Calculated properties

ScBi2FeO6 (R3) by optB88-vdW (remark: not the ground state) => net spin moment 0.50 μB/atom
monoclinic CdMnSe2 (Cm, #8), +1.5% uniaxial strain along [001] by DFT (LDA) => net spin moment 0.00 μB/atom
tetragonal CoNiRu (I4mm, #107) by DFT-PBEsol => net spin moment 0.49 μB/atom
tetragonal LaMnZn2 (P4/mmm, #123), spins alternating (110) planes by DFT-PBEsol => net spin moment 0.00 μB/atom
tetragonal Ba2MnMoO6 (I4/mmm, #139) by DFT (r2SCAN) (remark: not the ground state) => net spin moment 0.50 μB/atom
monoclinic Fe3Hg3MgO8 (C2/m, #12) by PBE+U => net spin moment 0.32 μB/atom
trigonal AsBrMn2 (P3m1, #156), at 4 GPa by DFT (LDA) => net spin moment 0.01 μB/atom
trigonal Al2O6TiY (P-3m1, #164), +2.25% shear strain between [1-100] and [0001] by DFT-PBE => net spin moment 0.10 μB/atom
orthorhombic O4TiV (Cmmm, #65) by hybrid DFT (HSE06) => net spin moment 0.17 μB/atom
trigonal S3SeV2 (P3m1, #156), on the lattice of Hf2S3Se by DFT-PBEsol => net spin moment 0.32 μB/atom
IrWO5 (Amm2), +1.6% biaxial strain in the (001) plane by DFT (r2SCAN) => net spin moment 0.00 μB/atom
orthorhombic F6FeKTi (Imma, #74) by DFT (r2SCAN) => net spin moment 0.56 μB/atom
RbFe2Se3 (Cmcm), on the lattice of CsFe2Se3 by DFT (r2SCAN) => net spin moment 1.14 μB/atom
tetragonal BiO6Pb2V (P4/mmm, #123) by hybrid DFT (HSE06) (remark: not the ground state) => net spin moment 0.11 μB/atom
FeAu2Ni4 (R-3m) by DFT-PBE => net spin moment 0.76 μB/atom
hexagonal AlCo6Mo (P-6m2, #187), -0.8% biaxial strain in the (11-20) plane by DFT-PBE => net spin moment 0.60 μB/atom
orthorhombic Ru3Si3VZr2 (Amm2, #38), +2% biaxial strain in the (001) plane, other dimensions held by DFT-PBEsol => net spin moment 0.15 μB/atom
rhombohedral AlBi2FeO6 (R-3, #148), +1% biaxial strain in the (0001) plane by LDA+U => net spin moment 0.50 μB/atom
FePtNi2 (Pmmm) by WC => net spin moment 1.07 μB/atom
wolframite NiO4W, spins alternating (001) planes by mBJ => net spin moment 0.00 μB/atom
ZnCdNi4O8 (F-43m), spins ferromagnetic by PW91+U => net spin moment 0.29 μB/atom
monoclinic FeMnNi2 (C2/m, #12) by DFT-PBE (remark: not the ground state) => net spin moment 1.35 μB/atom
CrVBi2 (P-3m1) by DFT-PBEsol => net spin moment 1.18 μB/atom
tetragonal NbO6RuSr2 (I4/m, #87), -1.5% biaxial strain in the (001) plane, other dimensions held by DFT-PBE => net spin moment 0.10 μB/atom
orthorhombic Al6Fe6Sc (Immm, #71) by DFT-PBE => net spin moment 0.76 μB/atom
tetragonal Mn2Sb by DFT (LDA) => net spin moment 0.00 μB/atom [experiment: saturation moment per atom 0.553 μB (polycrystal, SQUID magnetometry)]
rhombohedral Ca6FeO12V3 (R32, #155) by PBE+U => net spin moment 0.41 μB/atom
rhombohedral MnS (R-3m, #166) by DFT-PBEsol => net spin moment 0.00 μB/atom
tetragonal AlMnO6Sr2 (P4/mmm, #123), on the lattice of Sr2MnFeO6 by DFT-PBEsol => net spin moment 0.23 μB/atom
monoclinic CrFe5O8 (P2/m, #10) by PBE+U => net spin moment 0.71 μB/atom
orthorhombic Ge2Li2Mn2O7 (Ama2, #40) by PBE+U => net spin moment 0.00 μB/atom
orthorhombic F5FeIn (Cmcm, #63) by PBE+U => net spin moment 0.00 μB/atom